DFT results

* Hf3VCo4Si4 (space group Pm): r²SCAN density 9.522 g/cm³, mean distance to the nearest neighbour 2.398 Å, lattice constant a 6.237 Å, lattice constant b 3.740 Å, lattice constant c 6.986 Å, β of the conventional cell 90.54 °
* InGaAl2S4Se2 (space group Cm): HSE06+D3 density 3.892 g/cm³, mean distance to the nearest neighbour 2.313 Å, lattice constant a 19.58 Å, lattice constant b 3.771 Å, lattice constant c 6.066 Å, β of the conventional cell 91.17 °
* Tl3CdBi (space group P21/m): GGA-PBEsol density 11.10 g/cm³, mean distance from Bi to its 12 nearest neighbours 3.481 Å
* Ti6Nb3FeCo2 (space group Cmmm): GGA-PBEsol density 6.927 g/cm³, mean distance to the nearest neighbour 2.617 Å, lattice constant a 4.224 Å, lattice constant b 12.63 Å, lattice constant c 6.648 Å, mean distance from Co to its 8 nearest neighbours 2.560 Å
* calcium metaniobate (CaNb2O6) (space group C2/m): r²SCAN density 4.301 g/cm³, mean distance to the nearest neighbour 1.915 Å, lattice constant a 9.997 Å, lattice constant b 3.816 Å, lattice constant c 7.240 Å, β of the conventional cell 115.9 °; vs measured: CaNb2O6 (orthorhombic, Pbcn): density 4.7 g/cm³ (single crystal, directly measured, not X-ray, direct density measurement)
* Cu6AlAg (space group Cmmm): r²SCAN density 8.522 g/cm³, mean distance to the nearest neighbour 2.568 Å, mean distance from Al to its 12 nearest neighbours 2.596 Å, mean distance from Ag to its 12 nearest neighbours 2.625 Å
* NaLi2Ba3SbBi2 (space group Amm2): GGA-PBEsol density 5.484 g/cm³, mean distance to the nearest neighbour 3.264 Å, lattice constant a 5.019 Å, lattice constant b 14.14 Å, lattice constant c 8.432 Å, mean distance from Na to its 12 nearest neighbours 3.613 Å
* Al5PSb4 (space group Imm2): GGA-PBEsol density 3.973 g/cm³, mean distance to the nearest neighbour 2.552 Å, lattice constant a 4.262 Å, lattice constant b 21.33 Å, lattice constant c 6.003 Å, mean distance from Sb to its 4 nearest neighbours 2.658 Å
* V2Mo2S4Te3Se (space group Pm): rev-vdW-DF2 density 5.914 g/cm³, mean distance to the nearest neighbour 2.478 Å, lattice constant a 5.765 Å, lattice constant b 3.329 Å, lattice constant c 13.07 Å, β of the conventional cell 98.41 °
* In4Ag7AuBi2Sb2 (space group Cm): r²SCAN density 9.481 g/cm³, mean distance to the nearest neighbour 2.886 Å, lattice constant a 10.74 Å, lattice constant b 3.811 Å, lattice constant c 17.74 Å, β of the conventional cell 90.02 °
* CaHF (space group Pmc21): HSE density 2.699 g/cm³, mean distance to the nearest neighbour 2.302 Å, lattice constant a 3.596 Å, lattice constant b 6.912 Å, lattice constant c 5.949 Å, mean distance from F to its 3 nearest neighbours 2.368 Å
* Co8Fe4SiGe3 (space group Pm-3m): r²SCAN density 8.489 g/cm³, mean distance to the nearest neighbour 2.459 Å, lattice constant a 5.688 Å, mean distance from Si to its 8 nearest neighbours 2.456 Å, mean distance from Ge to its 8 nearest neighbours 2.461 Å
* V3S4 (space group C2/m): r²SCAN density 4.274 g/cm³, mean distance to the nearest neighbour 2.357 Å, lattice constant a 12.68 Å, lattice constant b 3.264 Å, lattice constant c 5.838 Å, β of the conventional cell 115.3 °; vs measured: a = 12.638, b = 3.294, c = 5.878 Å (single crystal, single-crystal X-ray diffraction, on the paper's own axes)
* Au2HgSiSTe2Se (space group Cm): GGA-PBEsol density 7.822 g/cm³, mean distance to the nearest neighbour 2.395 Å, lattice constant a 8.888 Å, lattice constant b 8.502 Å, lattice constant c 7.069 Å, β of the conventional cell 128.2 °
* ScAl3As4S16 (space group I-4): HSE density 2.552 g/cm³, mean distance to the nearest neighbour 2.196 Å, lattice constant a 8.257 Å, lattice constant c 17.91 Å, mean distance from Sc to its 4 nearest neighbours 2.460 Å, mean distance from Al to its 4 nearest neighbours 2.271 Å
* Ba2CuAuAs2 (space group C2/m): r²SCAN density 7.199 g/cm³, mean distance to the nearest neighbour 2.819 Å, lattice constant a 19.94 Å, lattice constant b 4.454 Å, lattice constant c 7.719 Å, β of the conventional cell 112.8 °
* La3O8 (space group P-31m): GGA-PBEsol density 4.935 g/cm³, mean distance to the nearest neighbour 2.342 Å, lattice constant a 6.694 Å, lattice constant c 4.723 Å, mean distance from La to its 6 nearest neighbours 2.395 Å
* Zr6Co3RuSn6 (space group P-6): r²SCAN density 8.273 g/cm³, mean distance to the nearest neighbour 2.758 Å, lattice constant a 7.294 Å, lattice constant c 6.697 Å, mean distance from Co to its 9 nearest neighbours 2.768 Å, mean distance from Ru to its 9 nearest neighbours 2.800 Å
* Y8Au4MgInGa2 (space group P2/m): GGA-PBEsol density 7.926 g/cm³, mean distance to the nearest neighbour 3.003 Å, lattice constant a 8.807 Å, lattice constant b 5.076 Å, lattice constant c 8.846 Å, β of the conventional cell 109.7 °
* Mg3Zn5O8 (space group Pm): GGA-PBEsol density 4.621 g/cm³, mean distance to the nearest neighbour 1.970 Å, lattice constant a 5.573 Å, lattice constant b 3.252 Å, lattice constant c 10.62 Å, β of the conventional cell 99.56 °
* Co3RhPt2Al8 (space group Cm): r²SCAN density 7.621 g/cm³, mean distance to the nearest neighbour 2.435 Å, lattice constant a 13.39 Å, lattice constant b 4.107 Å, lattice constant c 7.130 Å, β of the conventional cell 100.2 °
* HfZrIr4Zn2 (space group I-4m2): r²SCAN density 15.60 g/cm³, mean distance to the nearest neighbour 2.695 Å, lattice constant a 6.115 Å, lattice constant c 13.32 Å, mean distance from Zr to its 8 nearest neighbours 2.765 Å
* Ba2DySbS6 (space group Fm-3m): GGA-PBEsol density 4.881 g/cm³, mean distance to the nearest neighbour 2.695 Å, lattice constant a 10.07 Å, mean distance from S to its 2 nearest neighbours 2.519 Å
* Na10AsPO8Te2 (space group P-4m2): HSE density 2.769 g/cm³, mean distance to the nearest neighbour 2.048 Å, lattice constant a 7.370 Å, lattice constant c 7.939 Å, mean distance from P to its 4 nearest neighbours 1.547 Å, mean distance from As to its 4 nearest neighbours 1.688 Å